double perovskite NaLa2IrO6: calculated and measured properties

### Volume
| source | value | notes |
|---|---|---|
| experiment | 13.35 Å³/atom | diffraction |
| DFT-r2SCAN | 13.38 Å³/atom | calculated |
| DFT-PBE | 13.72 Å³/atom | calculated |
| r2SCAN+rVV10 | 13.19 Å³/atom | calculated |